Q: What does DFT (LDA) give for zinc-blende AlAs [F-43m] (-1.5% uniaxial strain along [110])?
A: The theoretical electronic band gap is 1.27 eV.
Experimentally, unstrained AlAs (F-43m) has a band gap of 2.16 eV.

Q: What does rev-vdW-DF2 give for Ga7As6Sb [I-4m2] (remark: doubtful: the gap is so narrow that the bands may be crossed or inverted)?
A: The theoretical electronic band gap is 0.07 eV.

Q: What does hybrid DFT (HSE06) give for SiGe [P-3m1]?
A: The theoretical electronic band gap is 0.77 eV.
Experimentally, Si0.5Ge0.5 (alloy, amorphous) has an optical gap of 1.45 eV (film, hydrogenated a-Si,Ge:H, about 50 at.% Ge, glow discharge, Tauc plot).

Task: estimate the HISS+SOC result for Ca2Si3O8 [C2/m].
Answer: theoretical electronic band gap 7.38 eV

Q: What does DFT (LDA) give for Hf4ZrCu [P4/mmm]?
A: The theoretical electronic band gap is 0.00 eV.

Task: estimate the HSEsol+SOC result for Pb₃SnS₄ (lead tin sulfide) [R-3m, rhombohedral] (remark: doubtful: the gap is so narrow that the bands may be crossed or inverted).
Answer: theoretical electronic band gap 0.08 eV

Task: estimate the AM05 result for the La-Co-Al compound LaCoAl₅ [P4/mmm, tetragonal] (at p = 4.5 GPa).
Answer: theoretical electronic band gap 0.00 eV

Q: What does SG4 give for Mg₂Cd₂Se₃Te [Pm, monoclinic]?
A: The theoretical electronic band gap is 1.05 eV.